Ta3Nb2TiC6 [P1], neutral C interstitial, 24-atom cell
functional: DFT (PBEsol)
remark: doubtful: it relaxed to a cell whose proportions differ from the given one's by over 8%
average DOS within approximately ±0.4 eV of the Fermi level: 0.315 states/eV per atom

Si7Sn3 [#44], Bi_{Si} (site 1 of 7), sublattice concentration 1/21
functional: DFT-LDA
average DOS within approximately ±0.4 eV of the Fermi level: 0.171 states/eV per atom

CaF6GaIn [#149]
functional: HSE06 hybrid DFT
remark: doubtful: it includes the strain energy of another functional's geometry
E_form: -2.95 eV/atom

BaPtZn [P63/mmc], La substituting for Ba, 1 in 8
functional: vdW-DF3-opt1
energy of substitution: -0.23 eV

Cd4HfO12Sn3 [#2]
functional: SevenNet-0 (machine-learned potential)
Voigt–Reuss–Hill shear modulus: 69.02 GPa
Hill Young's modulus EH: 181.8 GPa
highest zone-center phonon frequency of the computed cell: 694.4 cm^-1
mixing energy relative to CdSnO3 and CdHfO3 in the Pnma structure: -3.393 meV/atom
Poisson's ratio (Voigt–Reuss–Hill average): 0.317
polycrystalline longitudinal elastic wave velocity vl: 5.781 km s⁻¹

CrF4Na2 [#14], (010)-oriented surface, t_film = 4.7 Å
functional: HSE06 hybrid DFT
average nearest-neighbor distance: 2.036 angstrom
film thickness t from the outermost nuclear positions: 2.758 angstrom
minimum interatomic distance: 1.951 angstrom

KH2PO4 [Fdd2], As substituting for P, 1 in 4
functional: TASK
calculated maximum gap around the Fermi energy: 7.136 eV
calculated energy gap between occupied and unoccupied states: 7.136 eV
lab value: undoped KH2PO4 (I-42d): optical gap = 7.0 eV (approximate one-photon absorption edge)

CCrGaNb [#186], (11-20)-oriented surface, t_film = 4.5 Å
functional: r2SCAN meta-GGA
work function φ: 3.67 eV

BaGaIrO6 [#149], (11-20)-oriented surface, t_film = 5.2 Å
functional: r2SCAN meta-GGA
average nearest-neighbor distance: 1.874 angstrom
film thickness t from the outermost nuclear positions: 6.325 angstrom
minimum interatomic distance: 1.680 angstrom

NbNi2SeTe2 [#11]
functional: rVV10
bulk modulus K: 40 GPa

GaIr3Sc2 [#164], (10-10)-oriented surface, t_film = 11.5 Å
functional: DFT (PBEsol)
average DOS within approximately ±0.2 eV of the Fermi level: 0.501 states/eV per atom

Mg2SiO4 (dimagnesium silicate) [#36], Co_{Mg} (6-fold site), dopant: Co, 12.5%
functional: HSE06 hybrid DFT
calculated maximum gap around the Fermi energy: 4.592 eV
calculated energy gap between occupied and unoccupied states: 4.592 eV
total magnetic moment per cell: 3 μ_B
largest atomic spin magnetic moment: 2.640 μ_B
lab value: undoped Mg2SiO4 (forsterite, Pnma): band gap = 8.4 eV (single crystal)

beta-silver gallate
functional: HSE06 hybrid DFT
calculated band-gap energy: 1.86 eV
lab value: band gap = 2.2 eV (powder)

Al6NbNi3Ta2 [#8], neutral Nb_{Al} (site 1 of 6), 36-atom cell, μi = μi(pure element)
functional: HSE06 hybrid DFT
remark: doubtful: it includes the strain energy of another functional's geometry
formation enthalpy: 0.04 eV

niobium indium carbide MAX phase
functional: DFT (PBEsol)
average DOS within approximately ±0.4 eV of the Fermi level: 0.436 states/eV per atom

Pd3Ti [#139], neutral V_{Pd} (site 1 of 2), supercell size: 32 atoms
functional: r2SCAN meta-GGA
average outward relaxation of the first-neighbor shell around the defect: -0.046 angstrom
maximum host-atom displacement: 0.073 angstrom

Mo3Si2V3 [#155], Sb_{Si}, sublattice concentration 1/8
functional: HSE06 hybrid DFT
average DOS within approximately ±0.4 eV of the Fermi level: 0.338 states/eV per atom

CuAl7 [Fm-3m]
functional: DFT (PBEsol)
remark: doubtful: the k-mesh, or the interpolation on it, may be too coarse
average DOS within approximately ±0.4 eV of the Fermi level: 0.351 states/eV per atom

alpha-cristobalite silicon(IV) oxide, Cd_{Si}, sublattice concentration 1/8
functional: PBEsol+SOC
total magnetic moment per cell: 2 μ_B
largest atomic spin magnetic moment: 0.401 μ_B
maximum magnitude of the site-projected orbital moment: 0.017 μ_B

CuLaO3 [#167]
functional: WC
average DOS within approximately ±0.4 eV of the Fermi level: 0.267 states/eV per atom

shortite C3Ca2Na2O9, B_{C} (site 1 of 2), sublattice concentration 1/6
functional: MS0
total magnetic moment per cell: 1 μ_B
largest atomic spin magnetic moment: 0.404 μ_B

LuO4W [#13], (010)-oriented surface, t_film = 16.4 Å
functional: HSE06 hybrid DFT
average DOS within approximately ±0.2 eV of the Fermi level: 0.137 states/eV per atom

Y2ZrO5 [C2/c]
functional: TASK
calculated maximum gap around the Fermi energy: 5.640 eV
calculated energy gap between occupied and unoccupied states: 5.640 eV

AuPd8Zn2 [#12], (100)-oriented surface, t_film = 13.1 Å
functional: HISS
work function φ: 4.73 eV